DFT results

CdSiN2 (R3m), +1% biaxial strain in the (0001) plane by HSE06 -> calculated band gap 0.6 eV
ScPO4 (P3121), under 15 GPa pressure by r2SCAN -> calculated band gap 4.0 eV [observed: ScPO4 (I41/amd) at ambient pressure: optical gap 7.0 eV (single crystal, excitonic)]
KLaSn2O6 (Amm2), lattice parameters set to KLaTi2O6 values by PBEsol -> calculated band gap 3.1 eV
WSnS3Se (P3m1) by HSE06 (remark: doubtful: the step to a band edge, which was taken from another method's bands, may not hold here) -> calculated band gap 0.3 eV
CdZnSe2 (P3m1), lattice parameters set to CdZnS2 values by PBE -> calculated band gap 0.8 eV [observed: unstrained CdZnSe2 (alloy, F-43m): band gap 2.1 eV (experimental value quoted from Adachi's 2009 compilation)]
Li2GaAlO4 (C2/m), (010) in-plane biaxial strain of +1.5% by PBE -> calculated band gap 4.5 eV
PdFe5 (P-6m2), lattice parameters set to PdNi5 values by revPBE -> calculated band gap 0.0 eV
La2RuAlO6 (P4/mmm), under 8 GPa pressure by LDA -> calculated band gap 0.0 eV